Q: What does r2SCAN give for dimanganese boride [I4/mcm] ([100] axis strained uniaxially by +3%)?
A: The unit cell dimension c is 4.036 angstrom, the calculated density is 7.715 g cm⁻³, the nearest-neighbor distance averaged over all atoms is 2.105 angstrom, the min. B–1NN distance is 2.018 angstrom, the maximum distance from B to its first-shell neighbors is 2.177 angstrom and the mean ε_trans is -0.876 %.
Measurements on unstrained Mn2B (CuAl2 type, I4/mcm) find a = 5.148, c = 4.208 Å (X-ray diffraction) and a density of 7.2 g/cm³ (directly measured, not X-ray, direct density measurement).

Q: What does HSE06 give for anti-K2NiF4-type Bi2Ca4O ([100] axis strained uniaxially by +0.5%)?
A: The unit cell dimension c is 16.53 angstrom, the calculated density is 5.282 g cm⁻³, the nearest-neighbor distance averaged over all atoms is 2.716 angstrom, the min. Ca–1NN distance is 2.370 angstrom, the maximum distance from Ca to its first-shell neighbors is 2.699 angstrom and the mean ε_trans is -0.107 %.
Measurements on unstrained Bi2Ca4O (I4/mmm) find c = 16.505 Å.

Task: estimate the HSE06 result for ordered Ga0.2Al0.8N [I4/m] ([100] axis strained uniaxially by -3%).
Answer: unit cell dimension c 4.113 angstrom, calculated density 4.944 g cm⁻³, nearest-neighbor distance averaged over all atoms 1.965 angstrom, min. Al–1NN distance 1.947 angstrom, maximum distance from Al to its first-shell neighbors 2.057 angstrom and mean ε_trans 0.858 %

Q: What does HSE06 give for RhBaO6I [P312] (pressure: 5 GPa)?
A: The unit cell dimension c is 5.630 angstrom, the calculated density is 5.926 g cm⁻³, the min. Ba–1NN distance is 2.605 angstrom, the maximum distance from Ba to its first-shell neighbors is 2.605 angstrom and the relative change in volume ΔV/V0 is -4.497 %.

Q: What does r2SCAN give for stannite copper cadmium tin selenide [I-42m] ([100] axis strained uniaxially by -3%)?
A: The unit cell dimension c is 11.61 angstrom, the calculated density is 5.724 g cm⁻³, the nearest-neighbor distance averaged over all atoms is 2.467 angstrom, the min. Cu–1NN distance is 2.416 angstrom, the maximum distance from Cu to its first-shell neighbors is 2.419 angstrom and the mean ε_trans is 1.238 %.
Experiment gives unstrained Cu2CdSnSe4 (tetragonal, I-42m) c = 11.47 Å and a density of 5.77 g/cm³.

Task: estimate the HSE06+D3 result for TeP2O6F2 [P-3] ((0001)-plane biaxial strain: +2%) (remark: doubtful: two programs disagree under rev-vdW-DF2).
Answer: unit cell dimension c 6.623 angstrom

Task: estimate the HSE06 result for lanthanum yttrium oxide [R-3] ((11-20)-plane biaxial strain: +1.5%).
Answer: unit cell dimension c 15.77 angstrom, calculated density 5.646 g cm⁻³, nearest-neighbor distance averaged over all atoms 2.282 angstrom, min. Y–1NN distance 2.255 angstrom, maximum distance from Y to its first-shell neighbors 2.350 angstrom and strain perpendicular to the (11-20) plane -1.371 %

Q: What does r2SCAN give for Ti4AlN3 [P63/mmc] (+1% biaxial strain in the (10-10) plane)?
A: The unit cell dimension c is 23.63 angstrom, the calculated density is 4.735 g cm⁻³, the nearest-neighbor distance averaged over all atoms is 2.182 angstrom, the min. N–1NN distance is 2.066 angstrom, the maximum distance from N to its first-shell neighbors is 2.145 angstrom and the strain perpendicular to the (10-10) plane is -0.515 %.
In experiments on unstrained Ti4AlN3 (hexagonal, P63/mmc), a = 2.99, c = 23.38 Å (298 K) and the density is 4.76 g/cm³ (calculated from lattice parameters).

Task: estimate the r2SCAN result for ilmenite-type zinc metagermanate [R-3] ((11-20)-plane biaxial strain: -1.5%).
Answer: unit cell dimension c 13.66 angstrom, calculated density 6.354 g cm⁻³, nearest-neighbor distance averaged over all atoms 1.888 angstrom, min. O–1NN distance 1.857 angstrom, maximum distance from O to its first-shell neighbors 1.998 angstrom and strain perpendicular to the (11-20) plane 1.106 %
Experimentally, ZnGeO3 (ilmenite type, high-pressure phase, R-3) has a = 4.957, c = 13.86 Å.

Q: What does r2SCAN give for IrWO4 [I41md] (-1.6% uniaxial strain along [100])?
A: The unit cell dimension c is 6.379 angstrom, the calculated density is 10.99 g cm⁻³, the nearest-neighbor distance averaged over all atoms is 1.955 angstrom, the min. Ir–1NN distance is 1.998 angstrom, the maximum distance from Ir to its first-shell neighbors is 2.071 angstrom and the mean ε_trans is 0.320 %.

Q: What does rev-vdW-DF2 give for HfSn2F8 [C2/m] (remark: doubtful)?
A: The unit cell dimension c is 5.059 angstrom.

Task: estimate the PBEsol result for MnCoGe [P-62m] (remark: doubtful).
Answer: unit cell dimension c 3.493 angstrom